- Ni$_7$Pt$_3$ [Pmm2], $\mathrm{V_{Ni}}^{×}$ center, in the nickel-rich limit: r²SCAN defect formation enthalpy ΔH$_f$ 1.09 eV
- Sc$_4$SbTe$_3$ [I4/mmm]: r2SCAN+rVV10 formation energy per atom -1.27 eV atom⁻¹
- La$_2$Rh$_3$Ge [R$\bar{3}$m], (11$\bar{2}$3) surface plane, sites: 1: RPA, on RPBE's structures O adsorption energy (RPA) -2.20 eV
- NaAlI$_4$ (sodium tetraiodoaluminate) [Pnma]: r2SCAN+rVV10 K$_0$ 11 GPa
- SrAl2O4 [C2], (001) surface: r²SCAN (remark: from the mean of two faces 1.6 eV apart) electron affinity E$_{ea}$ calculated with a semilocal XC functional 1.93 eV, ionisation energy I at the semilocal level 6.80 eV
- BaLa$_3$Te$_4$ [Cmmm]: GGA-PBEsol formation energy per atom -1.62 eV atom⁻¹
- Ra$_2$SiS$_4$ [Pnma], $\mathrm{K_{Ra}}$ center: r2SCAN, against HSE06's band edges acceptor CTL w.r.t. VBM 0.73 eV, peak emission energy E$_{em}$ of the defect 2.52 eV, classical barrier for nonradiative carrier capture 1.74 eV
- MgHg$_2$S$_3$ [Imm2]: PBE0 theoretical VBM–CBM gap 2.13 eV
- MgCu$_5$ [R32], $\mathrm{Ne_{i}}$ center: r²SCAN partial atomic volume of a single added Ne atom 28.5 Å^3, net cell magnetic moment change ΔM for one added Ne atom 0.00 μ_B
- VMo$_4$Si$_3$ [I4/mcm], (110) surface plane: RPBE adsorption energy of intact H$_2$ (RPBE) -0.29 eV
- Ca4(CN2)N2 [Pnma]: r²SCAN volume per atom 15.6 Å³/atom
- Hf$_2$Ti$_3$Si$_4$ [P2$_1$/c], $\mathrm{He_{i}}$ center: r²SCAN net cell magnetic moment change ΔM for one added He atom 0.00 μ_B
- Sc$_3$Tl [Pm$\bar{3}$m], (100) surface plane: r²SCAN r2SCAN-calculated energy of nondissociative adsorption of NH$_3$ -0.95 eV
- Cu$_{12}$OsO$_4$(PO$_4$)$_3$ [Cm]: r2SCANh volume per atom 11.6 Å³/atom
- Ge4Te3Se [P2/c], (010) surface: r2SCAN+rVV10 (remark: about 0.4 eV less on a face of like energy; the crystal distorts in a learned potential) electron affinity E$_{ea}$ calculated with a semilocal XC functional 4.20 eV, ionisation energy I at the semilocal level 4.52 eV
- Bi$_4$Te$_3$S$_3$ [R3m]: HSE06+D3 theoretical direct band gap 0.56 eV, bandgap calculated with spin–orbit coupling (SOC) 0.10 eV, D$_{calc}$ 7.72 g/cc, energy above the convex hull of competing phases 15 meV/atom [measured: Bi2Te1.5S1.5 (alloy, R-3m): band gap 0.2 eV (ARPES at 10-80 K)]
- Y3CuO6 [P-1]: r2SCAN+U theoretical VBM–CBM gap 1.05 eV
- Hf$_3$GeO$_8$ [I$\bar{4}$2m], $\mathrm{C_{i}}$ center: the study of a defect (r2SCAN, against HSE06's band edges) ΔH$_f$ of the defect at E$_F$ = E$_{VBM}$ + E$_g$/2 in its most favorable growth limit 4.98 eV, midgap interstitial formation energy E$_{form}$ relative to the elemental phase 4.98 eV
- Ba$_8$Sr$_{23}$LuO$_{32}$ [P4/mmm]: r²SCAN volume per atom 18.1 Å³/atom
- In$_6$S$_7$ (hexaindium heptasulfide) [P2$_1$/m]: HSE theoretical direct band gap 0.81 eV [measured: band gap 0.93 eV (optical band-edge spectroscopy)]
- Sc$_4$SiTe$_3$ [P2/c], (10$\bar{1}$) surface plane: RPBE RPBE ΔE$_{ads}$(*N) -0.93 eV
- Pb$_4$Sn$_{11}$TaTe$_{16}$ [Cm], (010) surface plane: r2SCAN+rVV10 surface formation energy 0.47 J/m^2
- Rh$_3$Te$_2$ [Cmcm]: r2SCAN+rVV10 K$_0$ 169 GPa
- Ag5Au3S4 [P1]: G₀W₀@r2SCAN (with r2SCAN's spin-orbit coupling added) minimum vertical band gap from one-shot GW with spin-orbit coupling 1.85 eV, lowest direct bandgap relative to the fundamental bandgap (one-shot GW with spin-orbit interaction) 0.04 eV